MACE-MPA-0+D3(BJ) (machine-learned potential) predicts that Ga$_2$TeSe [P3m1] has a second-order elastic constant C$_{44}$ of 13.46 GPa and a ν (Hill average) of 0.250. MACE-MPA-0 (machine-learned potential) gives Ba$_3$Y$_2$O$_6$ [I4/mmm] a second-order elastic constant C$_{44}$ of 27.26 GPa, a ν (Hill average) of 0.359, a longitudinal wave velocity of the polycrystalline aggregate of 4.647 km s⁻¹, a transverse sound velocity v$_t$ of the polycrystalline aggregate of 2.176 km s⁻¹ and a Debye temperature from elastic constants of 271.5 K. r2SCAN gives B$_3$PSb$_2$ [P3m1] (+1% biaxial strain in the (0001) plane) a V/N of 16.2 Å^3/atom. PET-OMat-S+D3(BJ) (machine-learned potential) gives demicheleite-(Br) (bismuth sulfobromide) (+1.5% uniaxial strain along [010]) a strain-induced change in total energy of 0.872 meV per atom and a σ (uniaxial, tension positive) of 0.667 GPa. PBE predicts that CdZnO$_2$ [P3m1] (remark: doubtful: so small a gap may close between the k-points) has a computed bandgap of 0.02 eV. Measurements on GaP (wurtzite, P63mc) find a band gap of 2.13 eV (nanostructure, 4 K). PBE0@PBE predicts that wurtzite gallium phosphide [P6$_3$mc] has a computed bandgap of 2.70 eV. PBE predicts that Ga3B3N5As [Cm] (remark: doubtful) has a hole effective mass (harmonic mean over directions) of 0.391 m0. PBEsol predicts that Al$_2$AsSb [Cm] (-1.6% biaxial strain in the (100) plane) has a computed bandgap of 0.58 eV. PBEsol predicts that calcium iodide [Pnnm] has a computed direct band gap of 3.333 eV. PBE gives an isolated sheet of tungsten disulfide (on the lattice of WSe2) a CBM depth below vacuum of 4.59 eV. PBE gives an isolated sheet of arsenic triselenide (on the lattice of Sb2Se3) a CBM depth below vacuum of 5.16 eV. Experimentally, AlAs (F-43m) has a band gap of 2.15 eV (300 K). HSE06@PBE predicts that WZ aluminum arsenide (remark: doubtful: the k-points may have missed a band edge, or a crossing of bands) has a computed bandgap of 2.41 eV. PBE+D3(BJ) predicts that NbWS$_4$ [P$\bar{6}$m2] has a V/N of 18.0 Å^3/atom. r2SCAN gives Mo3AlC2 [P63/mmc] (+2.4% biaxial strain in the (0001) plane) a V/N of 12.8 Å^3/atom. Experiment gives GaAs (cubic, F-43m) a Debye temperature of 345 K (300 K). GFN1-xTB (tight binding) predicts that rock-salt GaAs [Fm-3m] has a Debye temperature from elastic constants of 235.8 K. PBE predicts that NbTi$_3$C$_4$ [R$\bar{3}$m] (remark: doubtful: it includes the strain energy of another functional's geometry) has a formation energy of -0.86 eV per atom. MACE-MPA-0+D3(BJ) (machine-learned potential) gives Li2TaPO6 [P4/m] a lowest zone-centre optic mode frequency (negative when imaginary) of -506.8 cm-1. r2SCAN predicts that TiVN$_2$ [Pmm2] has a V/N of 9.1 Å^3/atom. PBE predicts that MgCd$_2$SSe$_2$ [P$\bar{3}$m1] has a CBM effective mass of 0.22 m0. LDA gives CsTlSnF$_6$ [P3m1] (remark: doubtful: it relaxed to a cell whose proportions differ from the given one's by over 8%) a hole effective mass (harmonic mean over directions) of 2.473 m0. HSE06@PBE gives Hg3Zn3TeS2Se3 [P31m] a computed direct band gap of 0.875 eV. Experimentally, Fe2O3 (R-3c) has a volume of 10.09 Å³/atom (diffraction). r2SCAN predicts that alpha-ferric oxide [R$\bar{3}$c] (spins alternating (10-10) planes) has a V/N of 10.0 Å^3/atom. Experiment gives unstrained VO2 (C4 (rutile type), P42/mnm) a density of 4.65 g/cm³. Experiment gives unstrained VO2 (rutile type, P42/mnm) a = 4.55, c = 2.87 Å. PBEsol gives rutile vanadium dioxide (-2% uniaxial strain along [001]) an a-axis lattice constant of 4.580 Å, a c-axis length of 2.759 Å, a D$_{calc}$ of 4.759 g/cm³, a mean nearest-neighbor separation of 1.903 Å, a minimum first-shell distance around O of 1.903 Å and a distance from O to its farthest first-shell neighbor of 1.927 Å. r2SCAN predicts that Hf$_2$Nb$_2$N$_3$ [R3m] (remark: doubtful: it includes the strain energy of another functional's geometry) has a formation energy of -1.19 eV per atom.